Calculated properties

Formula  Symmetry  System  Functional  Remark  Result  experimental value
orthorhombic LaFeO3  Pnma  -  HSE06+D3  -  calculated bandgap 3.64 eV  -
rock-salt silver bromide  -  -  DFT (r2SCAN)  of the electrons alone, at long wavelengths  refraction index 2.28  refractive index = 2.253 (bromargyrite (halite type), at 589 nm)
LaNi  Cmcm  -  DFT (r2SCAN)  -  formation energy from the elements -0.26 eV/atom  formation enthalpy = -49.6 kJ/mol (CrB type)
ottemannite tin sesquisulfide  -  -  MS2  -  unit cell dimension a 9.041 Å; unit-cell edge length b 3.793 Å; unit-cell edge length c 14.122 Å  a = 8.878, b = 3.751, c = 14.02 Å (diffraction, on the paper's own axes)
monoclinic sodium antimony disulfide  -  -  DFT (LDA)  -  formation energy from the elements -0.72 eV/atom  -
Cs$_{2}$Sb  Pnma, #62  -  PBE0  -  calculated smallest direct gap 1.36 eV  -
Cu$_{3}$Ba$_{2}$O$_{4}$Cl$_{2}$  I4/mmm, #139  -  PBE+D3  -  unit cell dimension a 5.531 Å; unit-cell edge length c 13.795 Å  a = 5.519, c = 13.834 Å (single crystal, single-crystal X-ray diffraction)
L12 SnPd$_{3}$  -  structure from r2SCAN relaxation  RPA  -  crystal cohesive energy 4.08 eV/atom  -
η-Ni$_{3}$Ti  P6$_{3}$/mmc, #194  -  HSE06+D3  -  aggregate shear modulus 124 GPa; isotropic Young's modulus 318 GPa; Poisson coefficient ν in the isotropic approximation 0.280; single-crystal elastic constant C11 422 GPa; single-crystal elastic constant C12 159 GPa; single-crystal elastic constant C13 138 GPa  -
V2GeC  P63/mmc  -  r²SCAN+D4  the same as without the splitting, since it is a metal in r²SCAN+D4  highest Γ-point phonon frequency including LO-TO splitting 671 cm⁻¹  -
CrSc$_{3}$O$_{6}$  R$\bar{3}$, #148  -  rev-vdW-DF2  -  formation energy from the elements -3.35 eV/atom  -
euclase (BeAlSiO$_{5}$H)  -  -  r²SCANh  -  atomic volume 8.6 Å³ per atom  volume = 8.67 Å³/atom (diffraction)
indium(I) bromide  Cmcm, #63  -  RPBE  it relaxed far from the starting structure  atomic volume 50.9 Å³ per atom  volume = 32.67 Å³/atom (diffraction)
tetragonal strontium molybdate  -  -  DFT (r2SCAN)  -  clamped-ion dielectric permittivity ε(∞) 3.46  -
calcite-type gallium borate  -  -  DFT (r2SCAN)  -  atomic volume 8.6 Å³ per atom  volume = 8.53 Å³/atom (100 K, diffraction)
spinel CdEr$_{2}$S$_{4}$  -  -  optB88-vdW  -  atomic volume 24.9 Å³ per atom  volume = 24.42 Å³/atom (diffraction)
T′-phase neodymium cuprate  -  -  hybrid DFT (HSE06)  the highest polar mode's  ω$_{TO}$(Γ) 521 cm⁻¹  -
PtTe  R$\bar{3}$m, #166  -  DFT-PBEsol  -  unit cell dimension a 3.964 Å; unit-cell edge length c 19.828 Å  a = 3.961, c = 19.815 Å (ZrCl-type rhombohedral, 200 K, hexagonal setting, single crystal x-ray diffraction)
MgAl2O4 spinel  Fd-3m  -  r²SCAN0  without LO-TO splitting  highest Γ-point phonon frequency 795 cm⁻¹  highest zone-centre phonon = 768 cm⁻¹ (cubic spinel, single crystal, confocal Raman)
spinel V$_{2}$CuS$_{4}$  -  -  r²SCAN+rVV10  -  crystal cohesive energy 4.77 eV/atom  -
ReO3-type scandium fluoride  -  -  vdW-DF2  -  K$_{0}$ 88 GPa  bulk modulus = 61 GPa (290 K, neutron powder diffraction)
VAgRb$_{2}$S$_{4}$  Fddd, #70  -  DFT-PBE  -  calculated bandgap 1.35 eV  -
hexagonal close-packed technetium  -  -  BLYP  -  longitudinal elastic wave velocity 6.25 km s⁻¹; transverse acoustic velocity 3.31 km s⁻¹; T$_{Debye}$ 446 K  longitudinal speed of sound = 6220 m/s (hcp, polycrystal, 298 K), transverse speed of sound = 3270 m/s (hcp, polycrystal, 298 K), Debye temperature = 411 K (A3)
pyrochlore neodymium zirconate  -  -  r²SCAN0  the highest of several  ω$_{LO}$(q → 0) 692 cm⁻¹  -